Crystal	Symmetry	System	Functional	Remark	Calculated direct gap Eg,dir [eV]	measured
monoclinic AlGa2P2Sb(010)	Cm	8.0 Å film	HSE06 hybrid DFT	-	1.889	-
hexagonal AlAs3In2	P63mc	-	HSE06 hybrid DFT	-	0.983	-
HgZnS2	-	(100) film, about 10 Å thick (on the ordered crystal's own axes), with Se for the outermost S	HISS+SOC	-	2.608	-
tetragonal La2Ni2O5(101)	P42/m	8.3 Å film	HSE06 hybrid DFT	-	2.566	-
Mg2Al2S3Te2	P-3m1	-	SCAN+rVV10	-	3.181	-
tetragonal AgAl2CuTe4(100)	I-42m	12.1 Å film	HSE06 hybrid DFT	-	1.432	-
monoclinic digallium pentatelluride	C2/m	-	HISS	-	1.474	Ga2Te5 (I4/m): smallest direct gap 1.36 eV (film, optical absorption corrected for scattering)
Ag3Br2Cl2	P-1	(100) surface, 7.8 Å film	HSE06 hybrid DFT	-	0.544	-
Na4SnSe4	P-421c	-	HSE12	-	2.797	-
hexagonal germanium monosulfide	P63mc	-	HSE06 hybrid DFT	-	1.424	GeS (Pnma): smallest direct gap 1.7 eV (single crystal, 20 K, photoreflectance)
monoclinic Mo2S10Sn2W	Cm	-	rVV10	-	0.481	-
LaYO4	Cm	(010) surface, 5.9 Å film	HSE06 hybrid DFT	-	3.650	-
AuCoS2	P63/mmc	(11-20) surface, 6.6 Å film	HSEsol	-	1.202	-
tetragonal Cs2Se4TlV(100)	I-42m	12.7 Å film	HSE06 hybrid DFT	-	2.227	-
orthorhombic BrN3Pb(010)	Pnma	8.4 Å film	HSE06 hybrid DFT	-	3.939	-
monoclinic Nb2S7Se3Sn3	Cm	-	DFT-LDA	doubtful: the gap is so narrow that the bands may be crossed or inverted	0.243	-
tetragonal ordered Ge0.2Si0.8(001)	I41/amd	6.8 Å film, hydrogen-capped	LAK	-	2.150	-
orthorhombic ordered AlAs0.5Sb0.5(010)	Pmc21	14.4 Å film	r2SCAN meta-GGA	-	1.026	-
Fr5AuBr4	I4/mmm	(100) surface, 10.3 Å film	HISS	-	3.185	-
orthorhombic Cs2NiPo2	Immm	-	HISS	-	1.971	-
orthorhombic AgPS(100)	Pnma	11.8 Å film	HISS	-	1.498	-
trigonal AlBInP3(11-20)	P3m1	5.6 Å film	r2SCAN meta-GGA	-	0.855	-
scheelite SrWO4	I41/a	-	HSE06 hybrid DFT	-	6.175	-
monoclinic ordered InTe0.5Se0.5	Cm	two-dimensional crystal, 1 layer	DFT-LDA	-	1.699	-